First-principles data

## Al4 As5 Ga1 [I-4], (100)-oriented surface, 9.0 Å film
PBE+D3 results
EA: 4.3 eV

## B2 Ru1 [Pmmn]
PET-OMAD-S (machine-learned potential) results
enthalpy of formation: -0.3 eV/atom

## Mg2 O3 Zn1 [C2/m], neutral antisite zinc on the magnesium sublattice, under -1% of biaxial strain in the (11-20) plane ({110} on the underlying cubic axes), 24-atom cell
PBE0@PBE results
theoretical largest Eg near the Fermi energy: 5.406 eV
theoretical HOMO-LUMO energy gap ΔEHL: 5.406 eV

## 15R-ZnS, (11-20)-oriented surface, 3.8 Å film
DFT (LDA) results
EA: 3.3 eV
experiment: ZnS (zincblende, F-43m): electron affinity = 3.9 eV

## HfZrS4 [C2/m], sheet, 2 layers
HSE06@PBE results
ionisation energy: 6.9 eV

## cubic AlP
DFT (PBEsol) results
mean atomic volume: 20 Å3/atom

## Cl1 Cu1, film, in (110) orientation,, about 9 Å thick, with I for the outermost Cl
hybrid DFT (HSE06) results
theoretical Eg: 2.0 eV

## Ga1 In1 N2 [P-4m2], neutral native gallium interstitial, 32-atom cell, from the pure elements
DFT (PBEsol) results
defect formation enthalpy ΔHf: 5.1 eV

## orthorhombic GeSe, two-dimensional (2D) nanosheet, 4 layers
LAK results
ionisation energy: 4.7 eV
experiment: GeSe (orthorhombic layered, Pnma): ionisation energy = 5.48 eV (XPS)

## Mn2IrPt [C2/m], (001) surface, 4.3 Å film
DFT (LDA) results
remark: not the ground state
electronic density of states near the Fermi level (within about 0.2 eV): 1.517 states/eV per atom
spin polarisation of the electronic states near the Fermi level: 21.29 %
maximum atom-resolved spin moment: 3.150 μ_B

## Hf1 Mo1 Si8 Ti1 Zr1 [P2]
DFT (PBE) results
enthalpy of formation: -0.5 eV/atom

## thorite (ThSiO4), lanthanum-on-thorium substitution, 1 in 8
DFT (r2SCAN) results
substitution energy E_sub: 4.0 eV

## Fe1 Ga3 [P4_2/mnm], (001)-oriented surface, 6.6 Å film
DFT (PBE) results
remark: doubtful
⟨dNN⟩: 2.407 angstrom
film thickness (nucleus to nucleus): 6.234 angstrom
separation of the closest pair of atoms: 2.329 angstrom

## TiNbS4 [Cmmm]
RPBE results
theoretical Eg: 0.0 eV

## MgAl2S2Se2 [R-3m], I substituting for Se, under -2.4% of biaxial strain in the (0001) plane (on the ordered crystal's own axes), 12.5% I
PBE+D3(BJ) results
remark: doubtful: the moment doesn't fit the electron count, so bands are partly filled on this k-mesh
total magnetic moment per cell: 0.779 μ_B
maximum atom-resolved spin moment: 0.040 μ_B

## PbSiCS [R3m], sheet, 1 layer
revPBE+D3(BJ)+SOC results
remark: doubtful: the differences between the cells may be largely numerical noise or rounding
average electron effective mass: 0.24 m0

## α-AgF2 [Pbca]
PBE+D3(BJ) results
lattice constant a: 5.258 angstrom
length of lattice vector b: 5.679 angstrom
c-axis length: 5.805 angstrom
calculated density: 5.589 g/cc
⟨dNN⟩: 2.102 angstrom
average interlayer spacing: 2.902 angstrom
experiment: a = 5.101, b = 5.568, c = 5.831 Å (diffraction, on the paper's own axes), density = 5.942 g/cm³ (orthorhombic)

## K3TaSb2O9 [P-3m1], neutral O vacancy (next to 2 Sb), 30-atom cell, from the pure elements
MACE-MPA-0 (machine-learned potential) results
defect formation enthalpy ΔHf: 2.9 eV

## Ni1 Pt1 Si2 [Pmc2_1], (010)-oriented surface, 11.7 Å film
r²SCAN+rVV10+SOC results
work function Φ: 4.8 eV

## Al1 As2 Ga1 [P3m1], (11-20)-oriented surface, 4.0 Å film
DFT (PBEsol) results
⟨dNN⟩: 2.407 angstrom
film thickness (nucleus to nucleus): 2.487 angstrom
separation of the closest pair of atoms: 2.404 angstrom

## MoTe4Br [P-1], sheet, 1 layer
hybrid DFT (HSE06) results
ionisation energy: 5.6 eV

## Ge1 Si2 Sn1 [Pmm2], neutral silicon vacancy defect (next to 4 Sn), 24-atom cell, from the pure elements
PET-OMAD-S (machine-learned potential) results
defect formation enthalpy ΔHf: 1.1 eV

## Pt1 S1 [P4_2/mmc]
rSCAN results
theoretical largest Eg near the Fermi energy: 0.703 eV
theoretical HOMO-LUMO energy gap ΔEHL: 0.703 eV
experiment: band gap = 0.64 eV (tetragonal, B17, polycrystal, thermal gap, p-type)

## rutile SnO2 [P4_2/mnm], (001)-oriented surface, 9.7 Å film
revPBE+D3(BJ) results
EA: 6.2 eV
experiment: SnO2 (P42/mnm): electron affinity = 4.8 eV